Calculated properties

[G0W0 and the Wannier-Mott model, for the lowest exciton, which may be dark or indirect] AsBrHg3S4 (space group P63mc, #186), geometry optimized with r2SCAN (remark: estimated for the indirect exciton, with the direct one at 2.81 eV, and with the binding by the Wannier–Mott model): computed optical gap = 2.55 eV; vs expt.: optical gap = 2.43 eV (taken as an indirect gap, at room temperature, from a Tauc plot of absorption, on a single crystal)
[G0W0 and the Bethe-Salpeter equation, for the lowest exciton, which may be dark or indirect] tetragonal O3PbTi, geometry optimized with r2SCAN (remark: estimated for the indirect exciton, with the direct one at 4.07 eV): computed optical gap = 3.09 eV